{"compound": "SiGe", "space_group": "Cm", "method": "rVV10", "harmonic mean of the directional hole effective masses [m₀]": 0.140}
{"compound": "BiClCuSb", "space_group": "#160", "system": "at p = 1 GPa", "method": "PBE+D3(BJ)", "remark": "doubtful", "harmonic mean of the directional hole effective masses [m₀]": 0.186}
{"compound": "O6SnSr2Zr", "space_group": "#127", "method": "LDA", "remark": "doubtful", "harmonic mean of the directional hole effective masses [m₀]": 2.286}
{"compound": "CaO3Zr", "space_group": "#8", "system": "(010) plane strained biaxially by -2.4%", "method": "PBEsol", "remark": "doubtful", "harmonic mean of the directional hole effective masses [m₀]": 3.711}
{"compound": "CsF6Rb2Sc", "space_group": "#87", "system": "(110) biaxial strain, ε_∥ = +2.4%, ε_⊥ = 0", "method": "LDA", "remark": "doubtful", "harmonic mean of the directional hole effective masses [m₀]": 3.184}
{"compound": "defect chalcopyrite Al2CdTe4", "system": "(001) plane strained biaxially by -3%", "method": "LDA", "harmonic mean of the directional hole effective masses [m₀]": 0.254, "energy relative to the unstrained structure [meV atom⁻¹]": 8.024, "direction-averaged in-plane stress σ_ip (positive for tension) [GPa]": -1.463}
{"compound": "CaHf2O6Pb", "space_group": "#123", "system": "at p = 3 GPa", "method": "PBEsol", "remark": "doubtful", "harmonic mean of the directional hole effective masses [m₀]": 0.508}
{"compound": "ordered ZnSe0.5Te0.5", "space_group": "#156", "method": "WC", "harmonic mean of the directional hole effective masses [m₀]": 0.160}
{"compound": "As2S3", "space_group": "#2", "system": "[100] axis strained uniaxially by -2.25%", "method": "GLLB-SC", "harmonic mean of the directional hole effective masses [m₀]": 1.431}
{"compound": "Pb6S5Te", "space_group": "#156", "method": "PBE", "harmonic mean of the directional hole effective masses [m₀]": 0.317}
{"compound": "O6SnSr2Ti", "space_group": "#87", "method": "PBEsol", "remark": "doubtful", "harmonic mean of the directional hole effective masses [m₀]": 1.703}
{"compound": "Li2Nb4O11", "space_group": "#12", "method": "rev-vdW-DF2", "remark": "doubtful", "harmonic mean of the directional hole effective masses [m₀]": 2.284}
{"compound": "ordered CuIn0.5Ga0.5O2", "space_group": "#58", "system": "(100) plane strained biaxially by -1%", "method": "BLYP", "remark": "doubtful", "harmonic mean of the directional hole effective masses [m₀]": 3.271}
{"compound": "ordered BiSbS1.5Se1.5", "space_group": "#160", "system": "[1-100] axis strained uniaxially by +0.5%", "method": "PBE+D3(BJ)", "harmonic mean of the directional hole effective masses [m₀]": 0.371, "energy relative to the unstrained structure [meV atom⁻¹]": 0.127, "uniaxial stress σ (positive in tension) [GPa]": 0.328}
{"compound": "ordered Ge0.75Si0.25", "space_group": "#160", "system": "(10-10) plane strained biaxially by -1%", "method": "PBE", "remark": "doubtful: the gap is so narrow that the bands may be inverted", "harmonic mean of the directional hole effective masses [m₀]": 0.060}
{"compound": "ordered BaHf0.25Zr0.75O3", "space_group": "#229", "system": "(001) plane strained biaxially by +1%", "method": "LDA", "remark": "doubtful", "harmonic mean of the directional hole effective masses [m₀]": 1.155}
{"compound": "W2MoO9", "space_group": "Cmmm", "system": "+2.4% biaxial strain in the (001) plane", "method": "PBE", "remark": "doubtful: the gap is so narrow that the bands may be inverted", "harmonic mean of the directional hole effective masses [m₀]": 1.974}
{"compound": "ScInTe3", "space_group": "P3m1", "method": "r2SCAN+SOC", "harmonic mean of the directional hole effective masses [m₀]": 0.545}
{"compound": "AlGaInN3", "space_group": "#8", "system": "[100] axis strained uniaxially by +1%", "method": "PBE", "remark": "doubtful", "harmonic mean of the directional hole effective masses [m₀]": 0.455}
{"compound": "BiLi2NbO6", "space_group": "#148", "method": "PBEsol", "harmonic mean of the directional hole effective masses [m₀]": 2.170}
{"compound": "CdLi2Se4Si", "space_group": "#82", "system": "(001) plane strained biaxially by -1.2%", "method": "PBEsol", "remark": "doubtful", "harmonic mean of the directional hole effective masses [m₀]": 1.115}
{"compound": "ordered Ge0.5Si0.5O2", "space_group": "#119", "method": "mBJ", "harmonic mean of the directional hole effective masses [m₀]": 2.829}
{"compound": "NaSb", "space_group": "#14", "system": "(100) biaxial strain, ε_∥ = -2.4%, ε_⊥ = 0", "method": "r2SCAN", "harmonic mean of the directional hole effective masses [m₀]": 0.739, "energy relative to the unstrained structure [meV atom⁻¹]": 6.430, "direction-averaged in-plane stress σ_ip (positive for tension) [GPa]": -1.545}
{"compound": "Hf3S4Se2", "space_group": "#8", "system": "(010) plane strained biaxially by +1%", "method": "PBE+D3(BJ)", "harmonic mean of the directional hole effective masses [m₀]": 0.302, "energy relative to the unstrained structure [meV atom⁻¹]": 1.149, "direction-averaged in-plane stress σ_ip (positive for tension) [GPa]": 0.898}
{"compound": "Hf2O8TaY", "space_group": "#82", "method": "PBE", "harmonic mean of the directional hole effective masses [m₀]": 1.835}
{"compound": "hexagonal BN", "system": "(0001) plane strained biaxially by +2%", "method": "LDA", "remark": "doubtful", "harmonic mean of the directional hole effective masses [m₀]": 0.925}
{"compound": "Sb2SnTe4", "system": "2D slab", "method": "revPBE+D3", "remark": "doubtful", "harmonic mean of the directional hole effective masses [m₀]": 0.169}
{"compound": "ordered Ge0.25Si0.75", "space_group": "#8", "system": "[100] axis strained uniaxially by -1.5%", "method": "LDA", "harmonic mean of the directional hole effective masses [m₀]": 0.204}
{"compound": "orthorhombic GeS", "space_group": "Pnma", "method": "rSCAN", "harmonic mean of the directional hole effective masses [m₀]": 0.540, "experiment": "hole mass 2.44 m_e (orthorhombic layered, along c, 77 K, ARPES)"}
{"compound": "BaHf4O12PbSr2", "space_group": "#139", "method": "PBEsol", "remark": "doubtful", "harmonic mean of the directional hole effective masses [m₀]": 1.273}
{"compound": "orthorhombic tridymite (O2Si)", "space_group": "#20", "system": "[010] axis strained uniaxially by +3%", "method": "PBE+D4", "remark": "doubtful", "harmonic mean of the directional hole effective masses [m₀]": 2.993}
{"compound": "Al3As2Sb", "space_group": "I-4m2", "system": "-0.75% uniaxial strain along [001]", "method": "r2SCAN+D3(BJ)", "harmonic mean of the directional hole effective masses [m₀]": 0.243}